crystal  symmetry  system  method  remark  result  experiment
Na2HgO2  I4/mmm, No. 139  (001)-plane biaxial strain: +2.4%  DFT-PBE  -  mean atomic volume 16.9 Å³ per atom  unstrained Na2HgO2 (I4/mmm): volume 15.49 Å³/atom (diffraction)
Cs3TaO8  I-42m, No. 121  -  mBJ  -  calculated energy band gap 5.27 eV  -
KScO2  R-3m, No. 166  +3% uniaxial strain parallel to [1-100]  DFT (LDA)  -  calculated min. direct gap 3.918 eV  -
CdHgZn2S4  Cm, No. 8  under 3 GPa pressure  MACE-MPA-0 (machine-learned potential)  -  mean atomic volume 22.2 Å³ per atom  -
HfGeSi2N4O2  P1, No. 1  -  MACE-MPA-0 (machine-learned potential)  -  mean atomic volume 14.1 Å³ per atom  -
Ge2Y2Te5  P-3m1  -  DFT-HSE06  -  calculated energy band gap 1.32 eV  -
ZrWMo2S8  Pmm2  +1% uniaxial strain along [100]  GFN1-xTB (tight binding)  doubtful: it relaxed to a cell whose proportions differ from the given one's by over 8%  average DOS within approximately ±0.4 eV of the Fermi level 0.335 states/eV per atom; strain energy 0.754 meV/atom; uniaxial tensile stress (negative in compression) 1.196 GPa  -
PbSe  -  two-dimensional structure, -0.5% in-plane uniaxial strain perpendicular to the shortest lattice vector  DFT-HSE06  -  valence band maximum below the vacuum level 4.64 eV  -
TaSbO5  I4mm  -  SevenNet-l3i5 (machine-learned potential)  -  mean atomic volume 18.9 Å³ per atom  -
BaSrMgWO6  F-43m, No. 216  -  DFT-PBEsol  doubtful: it includes the strain energy of another functional's geometry  ΔHf -2.86 eV atom⁻¹  -
Sb4S3SeTe2  -  two-dimensional structure, +2.4% in-plane uniaxial strain perpendicular to the shortest lattice vector, other dimensions fixed  DFT-PBEsol  -  nearest-neighbor distance averaged over all atoms 2.762 Å; separation of the outermost nuclei along the surface normal 6.875 Å; shortest S–neighbor distance in the first coordination shell 2.607 Å; d_max from S to its first coordination shell 3.039 Å  -
ordered W0.5Mo0.5O3  Amm2, No. 38  (001)-plane biaxial strain: -1.5%  vdW-DF-C09  -  strain energy 7.815 meV/atom; ⟨σ∥⟩ (tension positive) -6.810 GPa  -
Cd4HgSSe4  R3m, No. 160  under 6 GPa pressure  MACE-MPA-0 (machine-learned potential)  -  mean atomic volume 26.5 Å³ per atom  -
BiSb3Se4Te2  Pm, No. 6  (001)-plane biaxial strain: +1.5%  PBE+D3  -  calculated energy band gap 0.25 eV  -
MoRu2Ir2Al4  P3m1, No. 156  uniaxially strained by +3% along [0001], zero transverse strain  DFT-PBEsol  -  average DOS within approximately ±0.2 eV of the Fermi level 0.720 states/eV per atom; strain energy 9.391 meV/atom; uniaxial tensile stress (negative in compression) 6.234 GPa  -
Ga2Sb2SeTe5  Cm  -  r²SCAN+rVV10  doubtful: it includes the strain energy of another functional's geometry  ΔHf -0.17 eV atom⁻¹  -
NbWS3Te  P3m1, No. 156  (0001)-plane biaxial strain: -0.8%  DFT (LDA)  -  calculated energy band gap 0.00 eV  -
β-Nb2N  -  (0001)-plane biaxial strain: -2.4%  DFT-PBEsol  -  average DOS within approximately ±0.2 eV of the Fermi level 0.373 states/eV per atom; strain energy 24.13 meV/atom; ⟨σ∥⟩ (tension positive) -12.21 GPa  -
TaMoS2Se2  P3m1, No. 156  -  DFT (LDA)  -  mean atomic volume 18.9 Å³ per atom  -
GaTe  -  sheet  DFT-PBEsol  -  conduction band minimum below the vacuum level 3.82 eV  -
CdTe  P6_422, No. 181  -  MACE-MPA-0 (machine-learned potential)  without LO-TO splitting  highest Γ-point phonon frequency 145 cm^-1  CdTe (F-43m): highest zone-centre phonon 141 cm⁻¹ (Raman scattering)
TiNbCSn  P3m1, No. 156  under 0.5 GPa pressure  DFT-PBE  -  calculated energy band gap 0.00 eV  -
ordered In0.5Ga0.5P  P3m1, No. 156  -  DFT-PBE  -  calculated min. direct gap 0.562 eV  In0.5Ga0.5P (alloy, F-43m): band gap 1.9 eV (295 K)
SnSSe  P2/m, No. 10  -  SevenNet-l3i5+D3(BJ) (machine-learned potential)  -  mean atomic volume 24.5 Å³ per atom  -
K2OsCl5Br  I4mm, No. 107  -  DFT-PBE  -  average DOS within approximately ±0.2 eV of the Fermi level 0.620 states/eV per atom; near-EF spin polarization -99.96 %; largest local spin magnetic moment μ_spin 1.456 μ_B  -
NbMoAl10  R-3  -  PW91  -  average DOS within approximately ±0.4 eV of the Fermi level 0.223 states/eV per atom  -
Sn2PtS2Se4  -  two-dimensional structure, +0.8% in-plane biaxial strain  HSE06@PBE  -  valence band maximum below the vacuum level 6.25 eV  -
cubic CsPbF3  -  under biaxial strain of +2% in the (001) plane, other dimensions fixed  MACE-MPA-0 (machine-learned potential)  -  strain energy 5.379 meV/atom; ⟨σ∥⟩ (tension positive) 1.732 GPa  -
VS2  -  two-dimensional structure  DFT-PBEsol  -  lowest q = 0 optical phonon frequency ν_opt (minus sign if imaginary) 248.8 cm^-1  -
TiCu  R-3m  -  DFT-PBE  -  mean atomic volume 14.6 Å³ per atom  TiCu (P4/mmm): volume 14.08 Å³/atom (diffraction)
Sr2RuSnO6  P4/mmm, No. 123  -  DFT-PBE  not the ground state  density 6.169 g/cc; nearest-neighbor distance averaged over all atoms 2.171 Å; length of lattice vector a 4.017 Å; unit-cell parameter c 8.190 Å; mean bond length between the Sr site and its 12 nearest neighbours 2.859 Å  -
Li2PtF6  P4_2/mnm, No. 136  (001)-plane biaxial strain: +3%  PET-OMAD-S (machine-learned potential)  -  strain energy 5.642 meV/atom; ⟨σ∥⟩ (tension positive) 2.607 GPa  -